DFT results

the study of a defect (r2SCAN, against HSE06's band edges) run on orthorhombic LaYO3 [Pnma], Zn_i defect finished: ΔE_f of the defect at midgap under optimal growth conditions for its formation = 2.37 eV, interstitial E_f at E_F = E_g/2 (elemental chemical potential) = 2.37 eV
the study of doping limits (r2SCAN+rVV10, against HSE06's band edges) run on CsBi2Br7 [P-1] finished: n-type pinning energy below the CBM = 0.90 eV
r2SCAN run on ZrTe2 [Fd-3m] finished: formation energy per atom = -1.0 eV per atom [measured: ZrTe2 (P-3m1): formation enthalpy -1.016 eV/atom (powder, 298.15 K, fluorine combustion calorimetry)]
r2SCAN+rVV10 run on Bi7TcSb24Se48 [P1] finished: maximum magnetic moment on an individual atom = 2.59 Bohr magnetons, μ_0M_s = 0.00 T, energy advantage of parallel spin alignment over the best alternative arrangement = -4 meV per magnetic atom
r2SCAN run on Y3Si2 [P4/mbm] finished: formation energy per atom = -0.8 eV per atom
r2SCAN run on L21 Co2TiSi finished: mass density = 6.90 g/cm^3, decomposition energy ΔE_d (compound minus competing phases) = -98 meV/atom, cohesive energy per atom = 5.39 eV per atom, electronic DOS g(E_F) = 0.20 per eV per atom
r2SCAN run on DyZnGa [P63/mmc] finished: mass density = 8.29 g/cm^3, decomposition energy ΔE_d (compound minus competing phases) = 29 meV/atom, electronic DOS g(E_F) = 0.38 per eV per atom
r2SCAN+U run on Ca3InV4(PO4)8 [Cm] finished: B_0 = 90 GPa
r2SCAN run on ordered Ga0.75Al0.25P [P-43m], (100) surface finished: ΔE_ads(NH3) at the r²SCAN level = -0.91 eV
PBEsol against the same mixture relaxed again run on FeCuAl [P4/nmm], compare: mixture finished: PBEsol decomposition energy ΔE_decomp (compound minus competing-phase mixture) = 13 meV/atom
r2SCAN run on Fe4CoAlB2 [I4/mcm] finished: elastic shear modulus = 96 GPa, modulus of elasticity = 244 GPa
r2SCAN run on LiNi4O5 [C2/m] finished: maximum magnetic moment on an individual atom = 1.58 Bohr magnetons, μ_0M_s = 0.00 T, absolute value of the spin polarization at E_F = 0.00 %, energy advantage of parallel spin alignment over the best alternative arrangement = -49 meV per magnetic atom